Q: What does HSE06 give for KTlSr2Br6 in R3?
A: The volume is 39.7 Å³/atom.

Q: What does SOGGA give for AuCoP in P4/nmm, #129 (lattice fixed to that of RhCoP)?
A: The density of states within about 0.2 eV of the Fermi level is 0.751 states/eV per atom.

Task: estimate the PET-OMAD-S (machine-learned potential) result for MgTaCu2 in Fm-3m, #225 (remark: without LO-TO splitting).
Answer: highest zone-center phonon 298 cm-1

Experimentally, unstrained FeGe (cubic B20, P213) has a highest zone-centre phonon of 290 cm⁻¹ (single crystal, far-infrared reflectivity).
Q: What does PBEsol give for kagome iron monogermanide ([1-100] axis strained by -3.6%, remaining dimensions unchanged) (remark: without LO-TO splitting)?
A: The highest zone-center phonon is 381 cm-1.